crystal; symmetry; system; method; remark; result; lab value
ZrRh2Li; P4/mmm; +1.2% shear strain between [110] and [001]; DFT-PBEsol; -; "density of electronic states g(E) within roughly 0.2 eV on either side of the Fermi level 0.455 states/eV per atom; average band velocity magnitude at EF 5.025 10⁵ m/s; strain energy per atom 0.476 meV/atom; shear component of the stress tensor 0.866 GPa"; -
ScTiPd₂; P4/mmm; -; DFT-HSE06; doubtful: it includes the strain energy of another functional's geometry; E_f -0.8 eV per atom; -
low-pressure Mg₃BN₃; -; uniaxial strain ε = +1.5% along [11̄00]; PET-OMat-S (machine-learned potential); -; volume per atom 13 Å^3/atom; unstrained Mg3BN3 (P63/mmc): volume 12.46 Å³/atom (diffraction)
ZrTaV2Ge2; P4mm; -; DFT-PBEsol; -; volume per atom 16 Å^3/atom; -